Calculated properties

trigonal BaSi2 (P-3m1), -1.5% biaxial strain in the (0001) plane / r2SCAN / theoretical VBM–CBM gap 0.00 eV; vs expt.: unstrained BaSi2 (Pnma): band gap 1.24 eV (diffuse reflectance)
Ti2CoCu (P4/mmm) / WC / magnetization M 0.09 μ_B/atom
NaCl-type lithium hydride / PET-OMAD-S (machine-learned potential) / G<sub>Hill</sub> 37.62 GPa / polycrystalline Young's modulus (Hill) 84.55 GPa / stiffness matrix element C11 87.13 GPa / stiffness matrix element C12 12.63 GPa / stiffness matrix element C44 37.86 GPa / polycrystalline Poisson's ratio ν (Hill average) 0.124; vs expt.: shear modulus 35.6 GPa (powder, ultrasonic pulse-echo), Young's modulus 77.6 GPa (powder, ultrasonic pulse-echo), C11 66.33 GPa (single crystal, 298 K, natural Li isotopes, adiabatic), C12 14.9 GPa (298 K, adiabatic, 7Li isotope), C44 46.37 GPa (single crystal, 298 K, 7Li isotope, adiabatic), Poisson's ratio 0.08 (polycrystal, 298 K, 7Li isotope, ultrasound)
Al2SeS (R3m), +2.4% biaxial strain in the (0001) plane / r2SCAN+rVV10 / mean atomic volume 24.1 Å^3/atom
MoSe<sub>3</sub>TeW, ultrathin sheet, -1.5% uniaxial strain along the shortest lattice vector / PBEsol (remark: doubtful) / VBM depth below vacuum 5.30 eV
Ba<sub>2</sub>O<sub>6</sub>TiZr (P4/mmm) / PBE0 / theoretical E<sub>g</sub>^dir 4.125 eV
GeO<sub>8</sub>Zr<sub>3</sub> (C222), in the HfZr<sub>3</sub>O<sub>8</sub> lattice / HSEsol / theoretical E<sub>g</sub>^dir 4.770 eV
Fe2CoPt (Immm) / PBE / average DOS within approximately ±0.2 eV of the Fermi level 0.955 states/eV per atom / Fermi velocity averaged over the Fermi surface 2.867 10⁵ m/s / spin polarization around the Fermi energy -69.96 % / largest on-site spin moment 2.813 Bohr magnetons
PtCo2GaAl2 (Cmmm) / PBE / N(E<sub>F</sub>) 0.334 states/eV per atom
2H-copper indium oxide (P6<sub>3</sub>/mmc) / LDA / conduction-band effective mass 0.49 m_0
N<sub>2</sub>PbSi (P3m1) / r2SCAN+rVV10 / formation energy per atom -0.27 eV per atom
BaLiTeF (P4/nmm), -0.8% biaxial strain in the (110) plane / PET-MAD-S 1.6 (machine-learned potential) / elastic strain energy 0.618 meV atom⁻¹ / average in-plane stress (tensile positive) -0.516 GPa